orthorhombic NiGe(001) surface (thickness t = 8.6 Å) was studied in LDA, where its work function equals 4.6 eV.

Within PBEsol, B2 NiAl(110) surface [Pm-3m] (thickness t = 6.1 Å) is found to have a work function of 4.8 eV. Experiment gives the (110) surface of NiAl (Pm-3m) a work function of 4.81 eV (CsCl structure (B2), (110) face, photoemission low-energy cutoff).

Within PBE, TiCrSe2(10-10) surface [P-3m1] (thickness t = 9.5 Å) is found to have a work function of 4.3 eV.

YB2C2(101) surface [P4/mbm] (thickness t = 8.8 Å) was studied in PBE, where its work function equals 3.5 eV.

The (11-20) surface of HfNbC2 [R-3m] (8.0 Å film) was studied in rev-vdW-DF2, where its work function equals 3.9 eV.

HfTiGe2(010) surface [Amm2] (thickness t = 7.7 Å) was studied in LDA, where its work function equals 3.9 eV.

Within LDA, CoNiGeSi(010) surface [Pmn2_1] (thickness t = 5.3 Å) is found to have a work function of 4.7 eV.

Bh CoPt(11-20) surface [P-6m2] (thickness t = 5.4 Å) was studied in PBEsol, where its work function equals 5.0 eV.